First-principles data

CsLi$_{2}$TaS$_{4}$ in I-42m / DFT (PBEsol) / Debye temperature (elastic) 182.6 K
monoclinic Cu₂HgSnSSe₃ in #8 / DFT (r2SCAN) / theoretical density 6.237 g/cm³ / mean NN distance 2.399 Å / cell length a 8.186 Å / lattice constant b 8.200 Å / c lattice constant 6.979 Å / angle β between the conventional lattice vectors a and c 125.6 deg
Ca$_{2}$ThTeS$_{3}$ in Amm2 / DFT (PBEsol) / volume per atom 27.8 Å^3/atom
Ca$_{2}$Pd$_{2}$Zn in Immm / r²SCAN+rVV10 (remark: doubtful: it includes the strain energy of another functional's geometry) / formation energy per atom -0.68 eV atom⁻¹
C$_{2}$F$_{6}$O$_{3}$ in P-1, at a pressure of 3 GPa / rVV10 / frequency of the lowest Γ-point optical mode (negative values denote imaginary frequencies) 53.78 cm^-1
ordered In$_{0.75}$Ga$_{0.25}$Se$_{0.75}$S$_{0.25}$ in Cm / PBEsol+D3(BJ) (remark: doubtful: it includes the strain energy of another functional's geometry) / formation energy per atom -0.48 eV atom⁻¹
ZnNbF6 in P312, +0.8% biaxial strain in the (0001) plane / DFT (r2SCAN) / near-Fermi-level density of states (DOS, window half-width ≈ 0.2 eV) 1.597 states/eV per atom / E$_{strained}$ − E$_{unstrained}$ 0.486 meV per atom / direction-averaged in-plane stress σ$_{ip}$ (positive for tension) 0.543 GPa
Na2CaCl4 in C2/m / DFT (r2SCAN) / volume per atom 25.7 Å^3/atom
Zr$_{3}$Co$_{6}$Al$_{2}$In in Immm / DFT (PBEsol) / volume per atom 13.9 Å^3/atom
CaSb$_{2}$TiO$_{6}$ in R3 / DFT (PBEsol) (remark: doubtful: two programs disagree under PBEsol) / harmonic mean of the directional hole effective masses 6.295 mₑ / speed of sound (longitudinal, polycrystalline) 3.909 km s⁻¹ / shear sound speed (polycrystalline) 2.010 km s⁻¹ / Debye temperature (elastic) 275.3 K
3R-silver aluminum oxide, +2.4% biaxial strain in (10-10), no Poisson relaxation / B1WC / computed electronic band gap 2.59 eV [experiment: unstrained AgAlO2 (R-3m): optical gap 3.6 eV (powder, diffuse reflectance)]
Janus SnSSe in P3m1 / PBEsol on HSE06 bands + spin-orbit coupling / hole mobility in the ab plane at 300 K 36.07 cm2/V·s / out-of-plane (c-axis) hole mobility at 300 K 3.284 cm2/V·s / longitudinal hole mobility μ$_{h}$ (along the stress, T = 300 K) 36.07 cm2/V·s / 300 K mobility of holes averaged over directions perpendicular to the stress 19.68 cm2/V·s
SnZn$_{4}$Te$_{2}$Se$_{3}$ in Cm / DD-r²SCANH / computed minimum vertical band gap 2.268 eV
K2TiRuO6 in Fm-3m / SevenNet-0 (machine-learned potential) / frequency of the lowest Γ-point optical mode (negative values denote imaginary frequencies) -228.7 cm^-1
Ti$_{4}$InO$_{2}$S in P-6m2 / DFT (LDA) (remark: doubtful: the average over energy may be far from the value at the Fermi level itself, and can even change the other way) / near-Fermi-level density of states (DOS, window half-width ≈ 0.2 eV) 0.665 states/eV per atom
LaYPtRh in Amm2 / PET-MAD-S 1.6 (machine-learned potential) / formation energy per atom -1.07 eV atom⁻¹
V2RhPt in P4/mmm / HISS / computed electronic band gap 0.00 eV
ordered YTe$_{0.5}$S$_{0.5}$ in R3m / PET-OMat-S (machine-learned potential) / bulk modulus 73 GPa
ordered In$_{0.4}$Ga$_{0.4}$Al$_{0.2}$P in Imm2 / HISS / computed electronic band gap 2.29 eV
tetragonal strontium zirconium oxide / r²SCAN+D3(BJ)-ATM / formation energy per atom -3.63 eV atom⁻¹ [experiment: SrZrO3 (Pnma): formation enthalpy -1767.3 kJ/mol (298 K)]
ordered NbS$_{1.75}$Se$_{0.25}$ in Cm / rev-vdW-DF2 / near-Fermi-level density of states (DOS, window half-width ≈ 0.4 eV) 0.686 states/eV per atom
Y$_{2}$CuIn in P4/mmm / DFT (r2SCAN) / volume per atom 23.7 Å^3/atom
ordered Na$_{0.25}$K$_{0.75}$Br in Cmmm / DFT (LDA) / harmonic mean of the directional hole effective masses 1.050 mₑ
LaH$_{2}$I in P-3m1 / HSE06+BSE / refractive index n at 589 nm with electron-hole interaction 2.562